compound; symmetry; case; functional; remark; formation energy [eV/atom]; lab value
Li2CdMn3O8; R-3m; -; r²SCAN; doubtful: it includes the strain energy of another functional's geometry; -2.00; -
gamma-trilithium arsenate; -; -; MACE-MPA-0+D3(BJ) (machine-learned potential); -; -2.12; Li3AsO4 (Pmn21): formation enthalpy = -2.205 eV/atom (298 K, Barin's thermochemical tables)
Cd4HgTe5; Imm2; -; PBE; -; -0.40; -
BiGaO3; R3c; -; LDA; -; -1.88; -
NiPdPt2Si4; Pm; -; PBE; -; -0.60; -
NbSiCSn; P3m1; -; r²SCAN; doubtful: it includes the strain energy of another functional's geometry; 0.52; -
As4CoMn; P2/m; -; LDA; doubtful: it includes the strain energy of another functional's geometry; -0.29; -
pyrochlore lutetium hafnate; Fd-3m; -; r2SCAN+rVV10; -; -3.82; -
Pb3HgSe4; Pm; -; PBE; doubtful: it includes the strain energy of another functional's geometry; -0.36; -
O10Ti2Zr3; I4/mmm; -; MACE-MPA-0 (machine-learned potential); -; -3.20; -
Bi3InSeTe5; Cm; -; PBEsol; -; -0.25; -
B3N4Sb; Pmm2; -; LDA; doubtful: it includes the strain energy of another functional's geometry; -0.31; -
Fe3Ni7Pt2; Pmmm; -; PBE; -; -0.13; -
SrCaPt3O8; R3m; -; MACE-MPA-0 (machine-learned potential); -; -1.51; -
GeInSbTe4; R3m; -; rev-vdW-DF2; -; -0.10; -
HfZrN2; P4/mmm; P4/mmm order with 22% unlike pairs; PBEsol; -; -1.97; -